Simulation summary

| formula | space group | system | functional | volume [Å³ per atom] | lab value |
|---|---|---|---|---|---|
| diamond cubic Si | No. 227 | - | PBEsol | 20.1 | volume = 20.02 Å³/atom (298 K, diffraction) |
| B₃N₂P | No. 44 | - | PBE | 7.8 | - |
| LuNbO₄ | No. 115 | at 2.5 GPa | PET-OMat-S (machine-learned potential) | 11.3 | - |
| Pt₂MnGa | No. 225 | - | r²SCAN | 14.8 | - |